Calculated properties

* cuprite-type silver oxide, shear strain of +3.6% between the [001] and [110] directions: r²SCAN (remark: without LO-TO splitting) highest-frequency Γ mode without LO–TO splitting 554 cm⁻¹; vs experiment: unstrained Ag2O (Pn-3m): highest zone-centre phonon 540 cm⁻¹ (powder, 300 K, far-infrared absorption)
* La3YAl4O12 in #229: DFT-LDA (remark: doubtful: it includes the strain energy of another functional's geometry) ΔE_f -3.75 eV atom⁻¹
* Pt3NiSi4 in Pm, +1% biaxial strain in the (001) plane: PET-MAD-S 1.6 (machine-learned potential) E_strained − E_unstrained 2.191 meV/atom, average in-plane stress (tensile positive) 2.399 GPa
* IrNi2AgAl4 in #123: GGA-PBE calculated bandgap 0.00 eV